Computed values

Q: What does GW (G0W0 from r2SCAN) give for O7Sc2Ti2 (C2/m, monoclinic)?
A: The calculated bandgap is 5.78 eV.

Task: estimate the HSE06 result for F6RbZn2 (P-31m, trigonal).
Answer: calculated bandgap 0.53 eV

Task: estimate the HSE06 result for KLi4Ag3F12 (Im-3).
Answer: calculated bandgap 0.12 eV

Q: What does HSE06 give for Fe2O4Pa (C2/m, monoclinic)?
A: The calculated bandgap is 0.35 eV.

Task: estimate the evGW0 result for rock-salt AgBr (on the r2SCAN structure).
Answer: calculated bandgap 2.84 eV
As measured, it has a band gap of 2.6 eV (NaCl structure, 298 K).

Q: What does GW (G0W0 from r2SCAN) give for CuGaCl4 (P-42c)?
A: The calculated bandgap is 4.53 eV.

Q: What does G0W0 from r2SCAN give for As2Pt (Pa-3, cubic) (on the r2SCAN structure)?
A: The calculated bandgap is 0.48 eV.
Experimentally, it has a band gap of 0.55 eV.

Task: estimate the HSE06 result for AsCu3O6 (C2/c, monoclinic).
Answer: calculated bandgap 1.45 eV

Q: What does GW (G0W0 from r2SCAN) give for AgCuLa2O2Se2 (P-4m2, tetragonal)?
A: The calculated bandgap is 2.53 eV.

Q: What does GW (G0W0 from r2SCAN) give for BiCuO2 (C2/m, monoclinic)?
A: The calculated bandgap is 2.09 eV.

Task: estimate the G0W0 from HSE06 result for wurtz-stannite Cu2S4SiZn (on the r2SCAN structure).
Answer: calculated bandgap 3.12 eV
When it is measured, the band gap is 3.04 eV (orthorhombic, wurtzite-derived).

Q: What does GW (G0W0 from r2SCAN) give for CaLu2O4 (Fd-3m, cubic)?
A: The calculated bandgap is 6.20 eV.

Task: estimate the r2SCAN+U+rVV10 result for Br8CaFe2Tl (P1, triclinic).
Answer: calculated bandgap 1.00 eV

Q: What does HSE06 give for Ce3Rb3S8Y (R-3m, rhombohedral)?
A: The calculated bandgap is 1.24 eV.

Q: What does r²SCAN give for Ca2NbO4 (Pbam)?
A: The calculated bandgap is 0.96 eV.

Q: What does r2SCAN+rVV10 give for elpasolite Cl6Cs2NaPu?
A: The calculated bandgap is 1.15 eV.

Q: What does HSE06 give for CaMnO6Sb (P-31c, trigonal)?
A: The calculated bandgap is 0.44 eV.

Task: estimate the GW (G0W0 from r2SCAN) result for F6NiRh (R-3, rhombohedral).
Answer: calculated bandgap 0.83 eV

Task: estimate the G0W0 from PBE result for H2O7Ti3 (C2/m, monoclinic) (on the r2SCAN+rVV10 structure).
Answer: calculated bandgap 5.02 eV
When H2O7Ti3 (layered trititanate, C2/m) is measured, the band gap is 3.65 eV (nanostructure, UV-vis diffuse reflectance).

Task: estimate the HSE06 result for CrCuS4Tl2 (Fddd, orthorhombic).
Answer: calculated bandgap 0.65 eV

Task: estimate the HSE06 result for F6NaRb2Zn (Fm-3m, cubic).
Answer: calculated bandgap 0.96 eV

Q: What does HSE06 give for a random alloy of Zr0.625Cr0.375O2 (P21/c)?
A: The calculated bandgap is 2.74 eV.

Task: estimate the G0W0 from HSE06 result for γ-Ag2WO4 (Fd-3m) (on the r2SCAN structure).
Answer: calculated bandgap 4.34 eV
Experiment gives Ag2WO4 (Fd-3m) a band gap of 3.21 eV (powder, diffuse reflectance).

Task: estimate the HSE06 result for CrK2NpSe4 (P2/m, monoclinic).
Answer: calculated bandgap 0.34 eV